rMS-RPBEl gives Pt2B in P6_3/mmc an atomic volume of 13 Å³/atom.
HSE06 predicts that Ga2AlN2As in P3m1 (at 6 GPa) has an atomic volume of 14 Å³/atom.
r2SCAN+rVV10 gives mercury(II) tungstate in I4_1/a an atomic volume of 13 Å³/atom. When HgWO4 (C2/c) is measured, the volume is 13.47 Å³/atom (295 K, diffraction).
r2SCAN gives niobium arsenide in I4_1md (under biaxial strain of -1.2% in the (100) plane) an atomic volume of 17 Å³/atom. Experimentally, unstrained NbAs (I41md) has a volume of 17.39 Å³/atom (diffraction).
EAM (force field) gives MoNi5 in Cmmm (at 2 GPa) an atomic volume of 11 Å³/atom.
MACE-MPA-0+D3(BJ) (machine-learned potential) predicts that Cs4ZnAsP in R3m has an atomic volume of 42 Å³/atom.
PBEsol gives BeZn4S4Te in R3m (-2.4% [11-20] uniaxial strain) an atomic volume of 20 Å³/atom.
r2SCAN predicts that Zn2HgTe3 in I2_12_12_1 has an atomic volume of 28 Å³/atom.
LAK gives MoWPt8 in P4/m an atomic volume of 16 Å³/atom.
PET-MAD-S 1.6 (machine-learned potential) gives Sc6As3TeSe2 in C2/m an atomic volume of 21 Å³/atom.
r2SCAN+rVV10 predicts that Hg3SSe2 in Cmc2_1 has an atomic volume of 28 Å³/atom.
rMS-RPBEl predicts that TaAu in P4/mmm has an atomic volume of 17 Å³/atom.
MACE-MPA-0 (machine-learned potential) gives SrEuIr4Ge4 in Cmmm an atomic volume of 19 Å³/atom.
HISS gives TaTiMo2 in Cmmm an atomic volume of 16 Å³/atom.
CHGNet 0.3.0 (machine-learned potential) gives titania in Fd-3m an atomic volume of 25 Å³/atom. Experimentally, TiO2 (P42/mnm) has a volume of 10.38 Å³/atom (diffraction).
r2SCAN gives SrCd3O4 in Pm-3m an atomic volume of 14 Å³/atom.
r2SCAN+SOC gives TiWC in I41md an atomic volume of 12 Å³/atom.
r2SCAN+D3(BJ) gives Mg2Ta2IBr7 in Cm an atomic volume of 26 Å³/atom.
r2SCAN+D3(BJ) gives ZrTaSe4 in C2/m an atomic volume of 24 Å³/atom.
PET-OMAD-S+D3(BJ) (machine-learned potential) predicts that AuCNS in Pnnm has an atomic volume of 17 Å³/atom.
mBEEF predicts that Sm2Rh6BC in Fm-3m (remark: doubtful: the cell isn't fully relaxed) has an atomic volume of 15 Å³/atom.
PET-MAD-S 1.6 (machine-learned potential) predicts that Ga4Sn2TeS in I-4 has an atomic volume of 28 Å³/atom.
optB88-vdW gives Li3PTeSe3 in Cm an atomic volume of 25 Å³/atom.
PBEsol predicts that WHfSi2 in Imm2 has an atomic volume of 16 Å³/atom.